First-principles data

| formula | symmetry | case | theory | remark | result | experimental value |
|---|---|---|---|---|---|---|
| Sb2OS2 | - | isolated sheet, +2.4% uniaxial strain in its plane, at right angles to a shortest lattice vector | PBEsol+D3 | - | electron affinity 3.46 eV | - |
| lead iron tin oxide (PbFe2SnO6) | P4/mmm | - | DFT (PBE) | - | formation energy -1.07 eV/atom | - |
| Ga2AlP2Sb | Imm2 | -0.75% biaxial strain in the (001) plane | DFT (PBEsol) | - | lattice constant a 3.981 Å; lattice constant b 3.983 Å; lattice constant c 17.15 Å; density 4.278 g/cm³; mean distance to the nearest neighbour 2.418 Å; shortest distance from Ga to its first shell of neighbours 2.385 Å | - |
| GaBP2 | P-4m2 | - | r2SCAN meta-GGA | - | bulk modulus 118 GPa | - |
| Sn3Si4C3Ge4 | R3m | - | rVV10 | - | computed band gap 0.00 eV | - |
| Zn3B2Ge3C2 | P-6m2 | on the lattice of Hg3B2Ge3C2 | optB86b-vdW | doubtful | density of states within about 0.2 eV of the Fermi level 0.173 states/eV per atom | - |
| In2SbBi | P4mm | - | vdW-DF2 | doubtful: it includes the strain energy of another functional's geometry | formation energy 0.23 eV/atom | - |
| ScZrPt4 intermetallic | F-43m | - | DFT (PBE) | doubtful: it includes the strain energy of another functional's geometry | formation energy -0.85 eV/atom | - |
| fergusonite YNbO4 | C2/c | -2.4% uniaxial strain along [100] | DFT (PBEsol) | - | energy relative to the unstrained cell 3.968 meV/atom; uniaxial stress, positive in tension -4.495 GPa | - |
| indium gallium phosphide (In2GaP3) | Imm2 | - | DFT (PBEsol) | - | volume 23.5 Å³/atom | - |
| strontium titanium tin oxide (Sr2TiSnO6) | Fm-3m | -2% biaxial strain in the (001) plane | rigid-ion Morse (force field) | - | volume 12.4 Å³/atom | - |
| ZrTe2I2 | - | sheet, on the lattice of ThTe2I2 | r2SCAN meta-GGA | - | lowest optical phonon at the zone centre (negative if imaginary) 30.73 cm⁻¹ | - |
| scandium niobium carbide (ScNbC2) | R-3m | - | PET-OMat-S (machine-learned potential) | - | bulk modulus 220 GPa | - |
| iron silicide (Fe3Si) | Pm-3n | on the lattice of V3Si | DFT (PBEsol) | - | bulk modulus 103 GPa | - |
| K2W3O9 | P-3m1 | -1.5% uniaxial strain along [11-20] | DFT (PBE) | - | density of states within about 0.4 eV of the Fermi level 0.163 states/eV per atom | - |
| lanthanum iron boride (LaFe4B4) | P42/n | - | DFT (PBE) | - | lattice constant a 7.107 Å; lattice constant c 3.805 Å | - |
| Tl2TaNbO6 | P4/mmm | - | r2SCAN meta-GGA | doubtful: the gap is so narrow that the bands may be inverted | mean electron effective mass 0.44 m_e | - |
| AuCuSn2 intermetallic | R-3 | - | DFT-LDA | - | density of states within about 0.4 eV of the Fermi level 0.322 states/eV per atom | - |
| Pt2GeSi | Pmc21 | -2% biaxial strain in the (001) plane | PET-OMat-S (machine-learned potential) | - | volume 15.9 Å³/atom | - |
| PtAl3 intermetallic | R-3m | on the lattice of NiAl3 | AM05 | - | density of states within about 0.2 eV of the Fermi level 0.312 states/eV per atom; mean Fermi velocity 7.599 10⁵ m/s | - |
| CeB6 | Pm-3m | - | DFT (PBEsol) | without LO-TO splitting | highest zone-center phonon frequency 1343 cm-1 | highest zone-centre phonon = 1271 cm⁻¹ (single crystal, 300 K, Raman scattering) |
| HgZn3Se2Te2 | P3m1 | +3% biaxial strain in the (0001) plane, other dimensions held | PBEsol+D3(BJ) | - | energy relative to the unstrained cell 16.15 meV/atom; mean in-plane stress, positive in tension 3.024 GPa | - |
| GeHf2O6 | C222 | +1% biaxial strain in the (100) plane | r2SCAN meta-GGA | doubtful | hole mass (harmonic mean over directions) 2.774 m_e | - |
| MgAg | R-3m | - | DFT (PBEsol) | - | density of states within about 0.2 eV of the Fermi level 0.320 states/eV per atom | - |